Calculated properties

LiAg2SbCl6 [R3, #146]; r²SCAN; electron effective mass m*: 0.90 m0
cobalt [P4132, #213], -3.6% biaxial strain in the (001) plane, other dimensions held; r²SCAN; calculated E_gap: 0.00 eV; vs lab value: unstrained Co (P63/mmc): band gap = 0 eV (a metal, no gap)
NbPbAs [P4/nmm]; LAK; volume per atom: 22.5 Å3/atom
CdHgZn2Te4 [Pm, #6]; GGA-PBEsol; enthalpy of formation: -0.30 eV atom⁻¹
Fe4Ir2GaSn [P-4m2, #115], on the lattice of Fe4Ir2GaGe; r²SCAN; magnetic moment: 1.37 μB per atom
MgSn2HgTe4 [P2/m]; OFR2; density of states within about 0.2 eV of the Fermi energy: 0.302 states/eV per atom
RbLiIrCl6 [P312], on the lattice of CsLiIrCl6; MVS; density of states within about 0.2 eV of the Fermi energy: 0.667 states/eV per atom; DOS spin polarization near EF: -98.36 %; largest on-site spin moment: 0.564 μB
CuHg2AlSe4 [Cm, #8], +1% uniaxial strain along [001]; GGA-PBEsol; strain-induced change in total energy: 0.332 meV/atom; tension-positive uniaxial stress: 0.457 GPa
Co2Pt7 [Fmmm, #69]; HSE06; magnetic moment: 0.67 μB per atom
Pt8SeS7 [P1, #1]; GGA-PBEsol; calculated minimum direct band gap: 0.273 eV
Hf4AlC2Se [P-6m2]; HSE06; density of states within about 0.2 eV of the Fermi energy: 0.144 states/eV per atom
VS3 [P-1, #2]; LDA (remark: doubtful: it includes the strain energy of another functional's geometry); enthalpy of formation: -0.84 eV atom⁻¹
AuSn [P4/mmm]; GGA-PBEsol; lattice constant a: 3.444 Å; unit-cell edge length c: 3.568 Å; crystal density: 12.39 g/cm3; average distance from each atom to its closest neighbor: 3.019 Å; d_min(Au–any atom): 3.019 Å; vs lab value: AuSn (P63/mmc): density = 11.833 g/cm³ (287.8 K, specific gravity of alloy at this composition)
Lu2SSe2 [Immm, #71], +2% uniaxial strain along [001]; GGA-PBEsol; electron effective mass m*: 0.34 m0
Ca3Y [P4/mmm, #123]; TPSS (remark: doubtful: it includes the strain energy of another functional's geometry); enthalpy of formation: 0.10 eV atom⁻¹
SnZrTiSe6 [Cm, #8]; r2SCAN+rVV10 (remark: doubtful: the gap is so narrow that the bands may be inverted); electron effective mass m*: 0.56 m0
Nb6NiCu [Pm-3, #200]; r²SCAN; crystal density: 8.581 g/cm3; average distance from each atom to its closest neighbor: 2.598 Å; lattice constant a: 5.086 Å; average distance from the Cu site to its 12 nearest neighbors: 2.849 Å
Sc2LiCu2 [I4/mmm, #139]; HSE06; density of states within about 0.2 eV of the Fermi energy: 0.323 states/eV per atom
Pd2CuGa [P4/mmm], -0.8% biaxial strain in the (001) plane; HISS; calculated E_gap: 0.00 eV
LaLuAl2O6 [P-3m1, #164], at 5 GPa; r²SCAN; volume per atom: 12.0 Å3/atom
B20 RuGe; HSE06; calculated E_gap: 0.63 eV; vs lab value: band gap = 0.15 eV (B20 cubic, ceramic, electrical resistivity)
TaNbO5 [Pm, #6]; HSE06; calculated E_gap: 3.01 eV
Ti2IrRh5 [I4/mmm, #139]; PET-OMAD-S (machine-learned potential); enthalpy of formation: -0.66 eV atom⁻¹
SrPtGe [P213, #198]; LDA; calculated E_gap: 0.00 eV
NbNi [P4/mmm], on the lattice of NbPd; r²SCAN; density of states within about 0.2 eV of the Fermi energy: 0.914 states/eV per atom; Fermi velocity averaged over the Fermi surface: 4.192 10⁵ m/s; DOS spin polarization near EF: -4.45 %; largest on-site spin moment: 0.268 μB
Ti4CoCu8Al3 [P4/mmm, #123], at 8 GPa; r²SCAN; density of states within about 0.4 eV of the Fermi energy: 0.536 states/eV per atom; DOS spin polarization near EF: 3.13 %; largest on-site spin moment: 1.740 μB
MnFeIr2Co2Ga2 [P-4m2, #115]; PET-OMat-S (machine-learned potential) (remark: without LO-TO splitting); highest Γ-point phonon frequency: 266 cm⁻¹
Na3InCl6 [R3, #146]; r2SCAN+SOC; calculated minimum direct band gap: 4.336 eV
TiTa3CN3 [P3m1, #156]; rSCAN; density of states within about 0.2 eV of the Fermi energy: 0.404 states/eV per atom
V4AuAlGe2 [P-6m2, #187]; LDA; density of states within about 0.2 eV of the Fermi energy: 1.004 states/eV per atom
TiIn2AlO6 [R3, #146], +2% biaxial strain in the (0001) plane, other dimensions held; r²SCAN; average distance from each atom to its closest neighbor: 2.009 Å; shortest In–neighbor distance in the first coordination shell: 2.155 Å; largest In–ligand distance in the first coordination shell: 2.324 Å
RbBaAs [P-62m]; GGA-PBEsol (remark: without LO-TO splitting); highest Γ-point phonon frequency: 152 cm⁻¹